ZrP2O7 (Pa-3): calculated and measured properties

Density
- calculated, r2SCAN: 2.9 g/cm³
- measured: 3.135 g/cm³ (cubic)

Young's modulus
- calculated, r2SCAN: 136 GPa
- measured: 87 GPa (ceramic, about 96% dense, pressureless sintered)

Volume
- calculated, r2SCAN: 15.19 Å³/atom
- measured: 14.02 Å³/atom (diffraction)

Bulk modulus
- calculated, r2SCAN: 137 GPa
- measured: 39 GPa

Shear modulus
- calculated, r2SCAN: 51 GPa
- measured: 35 GPa (ceramic, about 96% dense, pressureless sintered)

Lattice constant a
- calculated, PBE: 8.524 Å
- measured: 8.206 Å (cubic)